First-principles data

We ran optB88-vdW on ScCuO2 in P-421m and found that its formation energy from the elements is -2.4 eV per atom.
We ran MS2 on Sn2Ni in Fm-3m and found that its calculated energy band gap is 0.0 eV.
When Rb2SiF2Cl4 in C2/m is calculated with vdW-DF3-opt1, the atomic volume is 23 Å³/atom.
We ran PET-OMat-S (machine-learned potential) on ZnCd4S4Se in R3m and found that its elastic modulus C44 is 16.41 GPa, its Voigt-Reuss-Hill Poisson ratio ν_VRH is 0.341, its longitudinal wave speed cL in a polycrystal is 4.108 km/s, its isotropic aggregate VS is 2.020 km/s and its Debye temperature from elastic wave velocities is 229.0 K.
We ran PBEsol on Al3AgAs2Te2 in P-4m2 and found that its elastic modulus C33 is 85.42 GPa, its elastic modulus C44 is 27.90 GPa, its Voigt-Reuss-Hill Poisson ratio ν_VRH is 0.323, its longitudinal wave speed cL in a polycrystal is 4.429 km/s, its isotropic aggregate VS is 2.266 km/s and its Debye temperature from elastic wave velocities is 254.4 K.
When Ni2Pd7 in Fmmm is calculated with EAM (force field), the shear modulus (VRH average) is 51.51 GPa, the E_Hill is 141.3 GPa, the frequency of the highest optical mode at Γ in the computed cell is 210.7 1/cm, the Voigt-Reuss-Hill Poisson ratio ν_VRH is 0.371, the longitudinal wave speed cL in a polycrystal is 4.721 km/s and the isotropic aggregate VS is 2.135 km/s.
When NbTaBaO6 in Cm is calculated with PBEsol (remark: doubtful), the hole eff. mass (directional harmonic avg.) is 1.298 m0.
When LaPdSb in F-43m is calculated with PET-OMat-S (machine-learned potential) (remark: without LO-TO splitting), the highest-frequency Γ mode without LO–TO splitting is 139 1/cm.
We ran r²SCAN on YTi2N3 in P-3m1 and found that its atomic volume is 11 Å³/atom.
When SnZrRa2O6 in Fm-3m (-1% biaxial strain parallel to (001)) is calculated with r²SCAN, the atomic volume is 15 Å³/atom.
When Pb2Y in Cmcm (+1.5% biaxial strain parallel to (100), zero out-of-plane strain) is calculated with LDA, the density of states within about 0.2 eV of the Fermi energy is 0.503 states/eV per atom.
When RhCu2Al2 in Cm is calculated with PBEsol, the bulk modulus K is 161 GPa.
When YBr2Cl in P1 is calculated with HSE06+D3(BJ) (remark: doubtful), the effective mass of electrons is 1.49 m0.
We ran rev-vdW-DF2 on Pt2Pd2In in Immm and found that its density of states within about 0.2 eV of the Fermi energy is 0.840 states/eV per atom.
We ran rev-vdW-DF2 on Al2InN3 in P-3m1 (under an applied pressure of 12 GPa) and found that its calculated min. direct gap is 3.245 eV.
We ran r²SCAN on Sr5BaSO3Te2 in Cm (remark: doubtful) and found that its effective mass of electrons is 0.78 m0.
When GaAg2YSi in Cmcm is calculated with LDA (remark: doubtful: it includes the strain energy of another functional's geometry), the mixing energy relative to YAg2Si2 and YAg2Ga2 in the I4/mmm structure is -7.768 meV per atom.
When CuSb2 in Pnnm is calculated with PBEsol, the atomic volume is 22 Å³/atom.
When magnesium orthosilicate (Mg2SiO4) in I-42d (under an applied pressure of 3 GPa) is calculated with r2SCAN+D3(BJ)-ATM (remark: without LO-TO splitting), the highest-frequency Γ mode without LO–TO splitting is 975 1/cm. In experiments on Mg2SiO4 (spinel, Fd-3m) at ambient pressure, the highest zone-centre phonon is 837 cm⁻¹ (powder, micro-Raman).
When PtCoGeSi in Pmn21 is calculated with r²SCAN, the density is 10.52 g/cm3, the average nearest-neighbor distance is 2.347 Å, the unit cell dimension a is 3.494 Å, the unit-cell parameter b is 5.333 Å, the c lattice constant is 6.009 Å and the mean Co-site bond distance (CN = 10) is 2.607 Å.
When AlAsO4 in F-43m is calculated with PET-OMat-S (machine-learned potential), the atomic volume is 21 Å³/atom. In experiments on AlAsO4 (P3121), the volume is 13.61 Å³/atom (173 K, diffraction).
When GaCoLa2 in R3m is calculated with AM05 (remark: doubtful: it includes the strain energy of another functional's geometry), the formation energy from the elements is -0.3 eV per atom.
We ran N12 on Al2Ru in I4/mmm (+2.25% [001] uniaxial strain) and found that its strain energy per atom is 3.861 meV per atom and its uniaxial stress (tension positive) is 3.926 GPa.
We ran optB86b-vdW on HgCu2SiSTe2Se in Cm (+3.6% [001]/[010] shear strain) (remark: doubtful: the gap is so narrow that the bands may be crossed or inverted) and found that its calculated min. direct gap is 0.159 eV.